Calculated properties

We ran PBEsol on a two-dimensional (2D) nanosheet of ordered SnGePI<sub>0.5</sub>Br<sub>0.5</sub> (-1.5% biaxial strain in its plane) and found that its hole mass (harmonic mean over directions) is 0.328 m_e, its energy relative to the unstrained cell is 2.784 meV/atom and its mean in-plane stress, positive in tension is -1.272 N/m.
We ran PBE+D3(BJ) on SnCdO<sub>2</sub> in P4mm, #99 (on the lattice of SnZnO2) and found that its hole mass (harmonic mean over directions) is 0.831 m_e.
We ran revPBE on SnC in P3m1, #156 and found that its hole mass (harmonic mean over directions) is 0.195 m_e.
When MgZn<sub>2</sub>In<sub>2</sub>O<sub>6</sub> in R3m, #160 is calculated with PBEsol, the hole mass (harmonic mean over directions) is 1.171 m_e.
We ran LDA on ordered WS<sub>0.75</sub>Se<sub>1.25</sub> in Pm, #6 (+3.6% shear strain between [010] and [001]) and found that its hole mass (harmonic mean over directions) is 0.775 m_e, its energy relative to the unstrained cell is 1.543 meV/atom and its shear stress is 0.710 GPa.
We ran LDA on Cd<sub>2</sub>HgF<sub>6</sub> in C2/c, #15 (remark: doubtful) and found that its hole mass (harmonic mean over directions) is 5.046 m_e.
When Li2PtF6 in P42/mnm (+3% biaxial strain in the (001) plane, other dimensions held) is calculated with PBEsol (remark: doubtful), the hole mass (harmonic mean over directions) is 7.988 m_e.
When LuNbO<sub>4</sub> in P-4m2, #115 is calculated with PBEsol, the hole mass (harmonic mean over directions) is 1.446 m_e.
When ordered Ta<sub>0.5</sub>Nb<sub>0.5</sub>PO<sub>5</sub> in Pm, #6 is calculated with PBEsol, the hole mass (harmonic mean over directions) is 2.304 m_e.
We ran AM05 on La<sub>2</sub>YAlO<sub>6</sub> in P-6m2, #187 (on the lattice of La2ScAlO6) (remark: doubtful) and found that its hole mass (harmonic mean over directions) is 2.224 m_e.
When ordered Hf<sub>0.75</sub>Zr<sub>0.25</sub>O<sub>2</sub> in P-4m2, #115 (-2% biaxial strain in the (100) plane) is calculated with r2SCAN (remark: doubtful), the hole mass (harmonic mean over directions) is 1.704 m_e.
When orthorhombic GeS in Pnma, #62 is calculated with rev-vdW-DF2, the hole mass (harmonic mean over directions) is 0.527 m_e. When GeS (Pnma) is measured, the hole mass is 2.44 m_e (orthorhombic layered, along c, 77 K, ARPES).
When GeSiO4 in Cmmm (at 2 GPa) is calculated with PBE, the hole mass (harmonic mean over directions) is 1.307 m_e.
When InGaSe2 in R3m is calculated with PBE+D3, the hole mass (harmonic mean over directions) is 0.124 m_e.
When GeHf<sub>2</sub>O<sub>6</sub> in C2, #5 is calculated with LDA (remark: doubtful), the hole mass (harmonic mean over directions) is 2.888 m_e.
We ran LDA on β-SiBr<sub>4</sub> and found that its hole mass (harmonic mean over directions) is 2.475 m_e.
We ran r2SCAN on ordered Sn<sub>0.5</sub>Si<sub>0.5</sub>O<sub>2</sub> in F-43m, #216 (remark: doubtful) and found that its hole mass (harmonic mean over directions) is 2.551 m_e.
We ran PBEsol on SnWO5 in Pm (-0.8% biaxial strain in the (001) plane) (remark: doubtful) and found that its hole mass (harmonic mean over directions) is 2.083 m_e.
When double perovskite LiSr<sub>2</sub>ReO<sub>6</sub> in Fm-3m, #225 (+3% uniaxial strain along [111]) is calculated with PBEsol (remark: doubtful), the hole mass (harmonic mean over directions) is 1.528 m_e.
When CuCrO<sub>2</sub> in C2/m, #12 (-1% biaxial strain in the (001) plane) is calculated with PBEsol (remark: doubtful), the hole mass (harmonic mean over directions) is 2.700 m_e.
When double perovskite Sr<sub>2</sub>MgWO<sub>6</sub> in I4/m, #87 (+0.5% uniaxial strain along [001]) is calculated with PBE (remark: doubtful), the hole mass (harmonic mean over directions) is 1.935 m_e.
When Li2TaVO6 in R3 is calculated with PBEsol, the hole mass (harmonic mean over directions) is 1.829 m_e.
We ran PBE on Sc<sub>4</sub>AlInN<sub>6</sub> in C2, #5 and found that its hole mass (harmonic mean over directions) is 0.542 m_e.
When GaAl<sub>2</sub>N<sub>3</sub> in Cm, #8 (-3.6% uniaxial strain along [100], other dimensions held) is calculated with GLLB-SC, the hole mass (harmonic mean over directions) is 0.684 m_e.